{"compound": "SnAsTe3", "space_group": "R3m, rhombohedral", "method": "optB88-vdW", "average volume per atom [Å^3/atom]": 30.5}
{"compound": "LaNi2In2", "space_group": "C2/m, monoclinic", "method": "DFT (r2SCAN)", "average volume per atom [Å^3/atom]": 20.5}
{"compound": "La4ThSb5", "space_group": "I4/m, tetragonal", "method": "DFT-PBEsol", "average volume per atom [Å^3/atom]": 33.0}
{"compound": "RbRhPb4", "space_group": "I4/mcm", "method": "DFT (r2SCAN)", "average volume per atom [Å^3/atom]": 33.0}
{"compound": "Y5Zn2Sb", "space_group": "I4/mcm, tetragonal", "method": "DFT (r2SCAN)", "average volume per atom [Å^3/atom]": 26.2}
{"compound": "HfTa3C2", "space_group": "P3m1, trigonal", "method": "DFT (r2SCAN)", "average volume per atom [Å^3/atom]": 14.3}
{"compound": "MgAg3Sn", "space_group": "Cmcm, orthorhombic", "method": "DFT (r2SCAN)", "average volume per atom [Å^3/atom]": 18.9}
{"compound": "CaSnCl4", "space_group": "C2/m, monoclinic", "method": "hybrid DFT (HSE06)", "average volume per atom [Å^3/atom]": 33.9}
{"compound": "cubic niobium nitride", "method": "DFT (r2SCAN)", "average volume per atom [Å^3/atom]": 10.7, "experiment": "volume = 10.57 Å³/atom (diffraction)"}
{"compound": "TiMn2Al5", "space_group": "I4/mmm, tetragonal", "method": "DFT (r2SCAN)", "average volume per atom [Å^3/atom]": 14.5}
{"compound": "scandium monoxide", "space_group": "Pmmn, orthorhombic", "method": "DFT (r2SCAN)", "average volume per atom [Å^3/atom]": 14.4}
{"compound": "EuRhIn2", "space_group": "Cmcm, orthorhombic", "method": "DFT (r2SCAN)", "average volume per atom [Å^3/atom]": 22.9}
{"compound": "ScInTe3", "space_group": "Cmc2_1, orthorhombic", "method": "HSE06+D3", "average volume per atom [Å^3/atom]": 30.9}
{"compound": "Ba2BiO4", "space_group": "I4/mmm, tetragonal", "method": "DFT (r2SCAN)", "average volume per atom [Å^3/atom]": 18.4}
{"compound": "NaLiO2", "space_group": "P63/mmc", "method": "r2SCANh", "average volume per atom [Å^3/atom]": 9.9}
{"compound": "Pt4Ag", "space_group": "R-3m, rhombohedral", "method": "DFT (r2SCAN)", "average volume per atom [Å^3/atom]": 15.6}
{"compound": "BaGe2O5", "space_group": "Cmce", "method": "DFT-PBEsol", "average volume per atom [Å^3/atom]": 12.2}
{"compound": "LaNi4Cu", "space_group": "P-6m2, hexagonal", "method": "DFT (r2SCAN)", "average volume per atom [Å^3/atom]": 14.2}
{"compound": "Y2ZrN2", "space_group": "Immm, orthorhombic", "method": "DFT (r2SCAN)", "average volume per atom [Å^3/atom]": 16.8}
{"compound": "Ti2Te", "space_group": "C2/m, monoclinic", "method": "DFT (r2SCAN)", "average volume per atom [Å^3/atom]": 20.7}
{"compound": "NaHg2In2", "space_group": "I4/mmm", "method": "DFT (r2SCAN)", "average volume per atom [Å^3/atom]": 27.1}
{"compound": "HfTa2Te6", "space_group": "C2/m, monoclinic", "method": "r2SCAN+rVV10", "average volume per atom [Å^3/atom]": 28.0}
{"compound": "Au2O3", "space_group": "Fdd2", "method": "DFT (r2SCAN)", "average volume per atom [Å^3/atom]": 13.2, "experiment": "volume = 12.95 Å³/atom (diffraction)"}
{"compound": "Sb4S3", "space_group": "Pnma", "method": "r2SCAN+D4", "average volume per atom [Å^3/atom]": 31.4}